First-principles data

formula, symmetry, lab value, theory, result
C3H12F3N, Pnma, -, r2SCAN+rVV10 shifted to the HSE06 gap, "E_onset (direct absorption, α = 1/μm) 9.77 eV; theoretical E_onset − E_g 0.30 eV; E_onset (direct absorption, α = 10/μm) 10.15 eV; α at 589 nm (direct transitions only) 0.00 per μm; ideal solar cell efficiency η (thickness L = 0.5 μm, direct absorption) 0.0 %"
SrMg6Ga2, #123, -, r²SCAN, imaginary dielectric function ε_2 (interband only) at 3 eV 7.8; imaginary dielectric function ε_2 (interband only) at 5 eV 1.9
Rb3Fe2Se4, #62, -, r2SCAN+rVV10 shifted to the HSE06 gap, real part of the refractive index for E ∥ a at 589 nm 2.24; n_b(589 nm) 2.65; c-axis refractive index at 589 nm 2.24
Ti3Ni2Pd2P4, #6, -, r²SCAN, occupation n_3d per Ti atom 2.9; Ti 3d-band center vs. E_F (occupied states) -2.55 eV; occupation n_3d per Ni atom 8.8; Ni 3d-band center vs. E_F (occupied states) -2.79 eV; occupation n_4d per Pd atom 9.1; Pd 4d-band center vs. E_F (occupied states) -4.21 eV
YRuRhGa2, #119, -, r²SCAN, compression modulus 128 GPa
BaPdSi2, #63, -, r²SCAN, unscreened free-electron (Drude) plasma energy 4.38 eV; smallest principal Drude plasma energy ħω_p 2.47 eV; lowest plasmon frequency 11.94 eV; LSPR quality factor −ε′/ε″ (λ = 633 nm) 0.13; percentage of solar radiation absorbed by an opaque slab 46 %; VLT (10 nm film) 43 %
ZrSeSBr2, P-1, -, r2SCAN+rVV10, principal EFG component V_zz at the S site 19.7 ×10²¹ V/m²; quadrupole asymmetry parameter for sulfur 0.04; S NQCC (absolute value) 33.0 MHz; highest S NQR frequency 16.5 MHz
C12H15NOS, #2, -, r2SCAN+rVV10, formation enthalpy -0.1 eV atom⁻¹
LiAg2Cl4, #74, -, r²SCAN, average Bader charge of Li 0.92 e; average Bader charge of Ag 0.74 e; average Bader charge of Cl -0.60 e
Hf4CoNi3, Pmm2, -, r²SCAN, average Bader volume of Hf 14.3 Å³; average Bader volume of Co 17.7 Å³; average Bader volume of Ni 17.5 Å³
Ta4CoNi, #124, -, r²SCAN, small-sphere absorption in water over the 400–700 nm range 12 μm²/μm³; small-sphere absorption in water over the 700–1350 nm range 3.7 μm²/μm³
S2O5F2, #114, volume 14.55 Å³/atom (diffraction), r2SCAN+rVV10, mean atomic volume 14 A^3/atom
La2Co4AlGe3, P-4m2, -, r²SCAN, average Bader volume of La 20.6 Å³; average Bader volume of Co 16.2 Å³; average Bader volume of Al 9.8 Å³; average Bader volume of Ge 19.0 Å³
K2AgCu2Cl6, #12, -, r2SCAN+U+rVV10, N(E_F) 0.24 per eV per atom
NdNi2Sb2, #139, -, r²SCAN, reflectance at a wavelength of 450 nm 41 %; reflectance at a wavelength of 550 nm 49 %; reflectance at a wavelength of 633 nm 52 %; reflectance at a wavelength of 650 nm 52 %
BaGeO2(OH)2, #9, -, r²SCAN, formation enthalpy -2.0 eV atom⁻¹
Th5Bi3, P63/mcm, -, r2SCAN+rVV10, average Bader volume of Th 30.1 Å³; average Bader volume of Bi 34.5 Å³
LaFeCuAl5, Imm2, -, r²SCAN, theoretical band-gap energy 0.0 eV
Ag2Pd(SO4)2, P-1, -, HSE06, theoretical minimum direct band gap 3.32 eV; theoretical band gap including spin-orbit coupling 3.20 eV
Cs3Al2Bi3, #11, -, HSE06, theoretical minimum direct band gap 1.06 eV; theoretical band gap including spin-orbit coupling 0.58 eV; theoretical direct band gap with SOC 0.61 eV
ZnGa7Al4, #2, -, r²SCAN, elastic stiffness C11 77.9 GPa; elastic stiffness C12 60.9 GPa; elastic stiffness C13 65.6 GPa; elastic stiffness C22 89.9 GPa; elastic stiffness C23 59.8 GPa; elastic stiffness C33 86.3 GPa
BaRh5As3, #63, -, r²SCAN, occupation n_5p per Ba atom 6.0; Ba 5p-band center vs. E_F (occupied states) -13.37 eV; occupation n_4d per Rh atom 8.3; Rh 4d-band center vs. E_F (occupied states) -2.59 eV; occupation n_4s per As atom 1.6; As 4s-band center vs. E_F (occupied states) -12.04 eV
TiRu3O8, Immm, -, r²SCAN, G 102 GPa; Young's modulus E 269 GPa; Poisson's ratio ν 0.32; ρ_calc 6.28 g/cm3; incompressibility K 254 GPa; Ranganathan–Ostoja-Starzewski anisotropy index 2.3
Ti2SiSb3, #115, -, r²SCAN, reflectance at a wavelength of 450 nm 55 %; reflectance at a wavelength of 550 nm 57 %; reflectance at a wavelength of 633 nm 59 %; reflectance at a wavelength of 650 nm 58 %